Calculated properties

N2 Ta1 V1 (space group P-6, No. 174) by SevenNet-0 (machine-learned potential) => C44 54.32 GPa
Fe1 Ir1 Ni2 (space group P-3m1, No. 164) by PET-OMat-S (machine-learned potential) => C44 74.40 GPa, polycrystalline Poisson's ratio ν (Hill average) 0.318, longitudinal acoustic velocity (polycrystalline average) 5.190 km s⁻¹, transverse elastic wave velocity in the polycrystal 2.684 km s⁻¹, Debye characteristic temperature from elastic data 387.5 K
Cd7S2Se5 (space group R-3m) by MACE-MPA-0 (machine-learned potential) => C44 29.09 GPa
Co4SiGe3 (space group R3) by SevenNet-l3i5 (machine-learned potential) => C44 45.28 GPa, polycrystalline Poisson's ratio ν (Hill average) 0.348, longitudinal acoustic velocity (polycrystalline average) 5.381 km s⁻¹, transverse elastic wave velocity in the polycrystal 2.596 km s⁻¹, Debye characteristic temperature from elastic data 378.6 K
Fe2CoMn (space group R-3m) by MEAM (force field) => C44 43.19 GPa, polycrystalline Poisson's ratio ν (Hill average) 0.362, longitudinal acoustic velocity (polycrystalline average) 5.573 km s⁻¹, transverse elastic wave velocity in the polycrystal 2.590 km s⁻¹, Debye characteristic temperature from elastic data 381.9 K
Ga1 In1 O6 Y2 (space group P-6m2, No. 187) by MACE-MPA-0+D3(BJ) (machine-learned potential) => C44 84.94 GPa, polycrystalline Poisson's ratio ν (Hill average) 0.326, longitudinal acoustic velocity (polycrystalline average) 6.596 km s⁻¹, transverse elastic wave velocity in the polycrystal 3.349 km s⁻¹, Debye characteristic temperature from elastic data 469.1 K
B2 N1 P1 (space group R3m, No. 160) by MACE-MPA-0 (machine-learned potential) => C44 125.6 GPa
O4 Si1 Ti1 (space group P-42_1m, No. 113), using the GeSiO4 cell parameters by rigid-ion Morse (force field) => C44 164.2 GPa
rutile TiO2 (space group P4_2/mnm, No. 136) by rigid-ion Morse (force field) => C44 134.8 GPa, polycrystalline Poisson's ratio ν (Hill average) 0.257, longitudinal acoustic velocity (polycrystalline average) 9.762 km s⁻¹, transverse elastic wave velocity in the polycrystal 5.583 km s⁻¹, Debye characteristic temperature from elastic data 844.3 K [experiment: C44 = 125 GPa (rutile, single crystal, 293 K), Poisson's ratio = 0.278 (rutile), longitudinal speed of sound = 9.27 km/s (rutile, polycrystal), transverse speed of sound = 5.14 km/s (rutile, polycrystal), Debye temperature = 780 K (rutile, low-temperature limit)]
Ba2ZrTiO6 (space group P4mm) by SevenNet-0 (machine-learned potential) => C44 80.71 GPa, polycrystalline Poisson's ratio ν (Hill average) 0.251, longitudinal acoustic velocity (polycrystalline average) 6.368 km s⁻¹, transverse elastic wave velocity in the polycrystal 3.673 km s⁻¹, Debye characteristic temperature from elastic data 498.2 K
fcc Al by DFT-PBE => C44 30.73 GPa, polycrystalline Poisson's ratio ν (Hill average) 0.342, longitudinal acoustic velocity (polycrystalline average) 6.520 km s⁻¹, transverse elastic wave velocity in the polycrystal 3.199 km s⁻¹, Debye characteristic temperature from elastic data 420.4 K [experiment: C44 = 28 GPa (fcc, single crystal, 300 K, literature measurements), Poisson's ratio = 0.34 (face-centered cubic), longitudinal speed of sound = 6300 m/s (293 K), transverse speed of sound = 3.04 km/s (polycrystal, 295 K), Debye temperature = 428 K (fcc)]
Bi1 La1 O1 Te2 (space group P4/nmm, No. 129) by SevenNet-l3i5+D3(BJ) (machine-learned potential) => C44 9.08 GPa, polycrystalline Poisson's ratio ν (Hill average) 0.348
Cu1 N4 Sc2 Si1 (space group P-6m2, No. 187) by SevenNet-l3i5 (machine-learned potential) => C44 47.18 GPa
Ge1 Sn1 (space group P6_3mc, No. 186) by DFT-PBE => C44 23.56 GPa, polycrystalline Poisson's ratio ν (Hill average) 0.241, empirical-model Hv 4.335 GPa, longitudinal acoustic velocity (polycrystalline average) 3.983 km s⁻¹, transverse elastic wave velocity in the polycrystal 2.326 km s⁻¹, Debye characteristic temperature from elastic data 247.4 K
Cd2 Se1 Te1 (space group P3m1, No. 156) by DFT-PBE => C44 11.25 GPa, polycrystalline Poisson's ratio ν (Hill average) 0.345, longitudinal acoustic velocity (polycrystalline average) 3.239 km s⁻¹, transverse elastic wave velocity in the polycrystal 1.575 km s⁻¹, Debye characteristic temperature from elastic data 163.5 K
Al1 As1 Ga2 P2 (space group I-4m2, No. 119), using the In2AlP2As cell parameters by MACE-MPA-0 (machine-learned potential) => C44 40.35 GPa
AlBNAs (space group P-6m2) by PET-OMat-S+D3(BJ) (machine-learned potential) => C44 3.30 GPa, polycrystalline Poisson's ratio ν (Hill average) 0.300
Co3 Pd1 Si4 (space group R3, No. 146) by MACE-MPA-0 (machine-learned potential) => C44 84.62 GPa, polycrystalline Poisson's ratio ν (Hill average) 0.322, longitudinal acoustic velocity (polycrystalline average) 6.947 km s⁻¹, transverse elastic wave velocity in the polycrystal 3.558 km s⁻¹, Debye characteristic temperature from elastic data 525.2 K
Hf2 K1 La1 S6 (space group P4/mmm, No. 123) by revPBE (remark: doubtful: the cell is unstable against strain in DFT) => C44 21.44 GPa, polycrystalline Poisson's ratio ν (Hill average) 0.302, longitudinal acoustic velocity (polycrystalline average) 4.897 km s⁻¹, transverse elastic wave velocity in the polycrystal 2.609 km s⁻¹, Debye characteristic temperature from elastic data 296.9 K
wurtzite GaAs (space group P6_3mc, No. 186) by MACE-MPA-0 (machine-learned potential) => C44 25.79 GPa
Bi2 Pb1 Si1 (space group R3m, No. 160) by PET-MAD-S 1.6 (machine-learned potential) => C44 6.95 GPa
wurtzite SiC, starting prototype: wurtzite by EDIP (force field) => C44 142.2 GPa, relative energy E_rel (reference: P63mc structure) 0.00 meV atom⁻¹, polycrystalline Poisson's ratio ν (Hill average) 0.225, empirical-model Hv 22.99 GPa, longitudinal acoustic velocity (polycrystalline average) 11.56 km s⁻¹, transverse elastic wave velocity in the polycrystal 6.890 km s⁻¹ [experiment: SiC (6H, P63mc): Poisson's ratio = 0.17; SiC (phase not stated): longitudinal speed of sound = 11.94 km/s (ceramic, sintered, 3.16 g/cm3), transverse speed of sound = 7640 m/s (ceramic, density 3.1 g/cm3, acoustic microscopy pulse echo); SiC (α, P63mc): Vickers hardness = 2500 kgf/mm² (pressureless-sintered dense commercial ceramic)]
Co6 Ge4 Si2 Ti1 (space group P-6m2, No. 187) by MACE-MPA-0 (machine-learned potential) => C44 81.15 GPa
wurtzite GaP by PET-OMat-S (machine-learned potential) => C44 39.50 GPa, polycrystalline Poisson's ratio ν (Hill average) 0.245, empirical-model Hv 7.146 GPa, longitudinal acoustic velocity (polycrystalline average) 5.916 km s⁻¹, transverse elastic wave velocity in the polycrystal 3.440 km s⁻¹, Debye characteristic temperature from elastic data 412.5 K [experiment: GaP (F-43m): Poisson's ratio = 0.31 (single crystal), longitudinal speed of sound = 6.32 km/s (298 K), transverse speed of sound = 3.75 km/s, Debye temperature = 436 K (calorimetric, low-temperature limit); GaP (sphalerite, F-43m): Vickers hardness = 940 kgf/mm², or 9.22 GPa (50 g load, square pyramid)]